Simulation summary

Q: What does SevenNet-l3i5 (machine-learned potential) give for V2OF5 in C2, No. 5 (-2.4% biaxial strain in the (001) plane)?
A: The cell volume per atom is 13 Å^3/atom.

Q: What does PET-MAD-S 1.6 (machine-learned potential) give for NbInF3 in Pm-3m, No. 221?
A: The cell volume per atom is 16 Å^3/atom.

Q: What does rVV10 give for C2H8Cl2N4Te2Zn in P-1, No. 2?
A: The cell volume per atom is 16 Å^3/atom.

Task: estimate the GGA-PBEsol result for aluminum monosulfide (AlS) in I4/mmm, No. 139.
Answer: cell volume per atom 17 Å^3/atom

Q: What does GGA-PBEsol give for Ca4Sb2S in I-42d, No. 122 (+0.5% biaxial strain in the (001) plane)?
A: The cell volume per atom is 28 Å^3/atom.

Task: estimate the GGA-PBEsol result for palmierite-type Ba3Nb2O8 in R-3m (at 1.5 GPa).
Answer: cell volume per atom 17 Å^3/atom
Experimentally, Ba3Nb2O8 (R-3m) at ambient pressure has a volume of 17.29 Å³/atom (diffraction).

Task: estimate the GAM result for Nb4P5 in I4/m, No. 87 (-1% biaxial strain in the (001) plane).
Answer: cell volume per atom 16 Å^3/atom

Task: estimate the r2SCAN+D3(BJ) result for SnGeSSe3 in P3m1, No. 156 (+0.8% biaxial strain in the (0001) plane).
Answer: cell volume per atom 24 Å^3/atom

Q: What does GGA-PBEsol give for Ta8Co3NiAl12 in R-3m (at 5 GPa)?
A: The cell volume per atom is 14 Å^3/atom.

Q: What does HSE12s give for Sr3Rh7Cu2 in R-3m, No. 166 (at 2.5 GPa)?
A: The cell volume per atom is 17 Å^3/atom.

Q: What does r2SCAN+SOC give for C4H12I4N2 in P-1, No. 2?
A: The cell volume per atom is 15 Å^3/atom.
In the lab, C4H12I4N2 (P-1) shows a volume of 14.74 Å³/atom (295 K, diffraction).

Task: estimate the HSE result for KV2S2O in P4/mmm, No. 123.
Answer: cell volume per atom 18 Å^3/atom

Q: What does MACE-MPA-0 (machine-learned potential) give for Hf2Pt3Ru3 in Pmmm, No. 47?
A: The cell volume per atom is 16 Å^3/atom.

Q: What does SevenNet-0+D3(BJ) (machine-learned potential) give for C12H10Cl2CdN2O4 in P-1, No. 2?
A: The cell volume per atom is 11 Å^3/atom.

Q: What does SevenNet-0 (machine-learned potential) give for BaLiSeF in P4/nmm, No. 129?
A: The cell volume per atom is 22 Å^3/atom.

Q: What does GGA-PBEsol give for NbCo2Si in Fm-3m, No. 225?
A: The cell volume per atom is 12 Å^3/atom.

Q: What does PET-OMAD-S (machine-learned potential) give for CoNiV4Se8 in P-1, No. 2 (at 10 GPa)?
A: The cell volume per atom is 15 Å^3/atom.

Q: What does PET-MAD-S 1.6 (machine-learned potential) give for Cr4CP3 in C2, No. 5 (at 8 GPa)?
A: The cell volume per atom is 10 Å^3/atom.

Task: estimate the HSE12 result for HfZr3Mo2Si4 in Amm2 (-2% biaxial strain in the (001) plane).
Answer: cell volume per atom 16 Å^3/atom

Task: estimate the MACE-MPA-0 (machine-learned potential) result for Ta8Ru3Cu in P4/mmm.
Answer: cell volume per atom 16 Å^3/atom

Q: What does r²SCAN give for SnCd3Se4 in I4/mmm (-3% biaxial strain in the (001) plane)?
A: The cell volume per atom is 23 Å^3/atom.

Q: What does GGA-PBEsol give for wolframite-type NiMoO4 in P2/c?
A: The cell volume per atom is 10 Å^3/atom.

Q: What does rev-vdW-DF2 give for Hg3GeO4 in P1, No. 1 (+0.75% biaxial strain in the (100) plane)?
A: The cell volume per atom is 18 Å^3/atom.

Task: estimate the r²SCAN result for Y2Hf2Ir3 in R-3m, No. 166.
Answer: cell volume per atom 21 Å^3/atom

Q: What does r2SCAN+rVV10 give for CoAuAgIn in I-4m2, No. 119?
A: The cell volume per atom is 17 Å^3/atom.

Task: estimate the r²SCAN result for TiIrCoCu in F-43m, No. 216.
Answer: cell volume per atom 13 Å^3/atom

Q: What does GGA-PBEsol give for LaYFe2CGe2 in Cm, No. 8?
A: The cell volume per atom is 17 Å^3/atom.

Q: What does PET-OMAD-S (machine-learned potential) give for CoIn2 in P6222, No. 180 (at 7.5 GPa)?
A: The cell volume per atom is 17 Å^3/atom.
Experiment gives CoIn2 (Fddd) at ambient pressure a volume of 18.46 Å³/atom (diffraction).

Q: What does OFR2 give for Ti3WCu2 in P4/mmm, No. 123?
A: The cell volume per atom is 15 Å^3/atom.

Task: estimate the GGA-PBEsol result for AlCo3 in Pm-3m, No. 221 (-1.5% biaxial strain in the (001) plane).
Answer: cell volume per atom 11 Å^3/atom

Task: estimate the PET-OMAD-S+D3(BJ) (machine-learned potential) result for As2SSe2 in C2/m, No. 12 (at 0.5 GPa).
Answer: cell volume per atom 20 Å^3/atom

Task: estimate the GGA-PBEsol result for CaBeNH in P3m1, No. 156.
Answer: cell volume per atom 10 Å^3/atom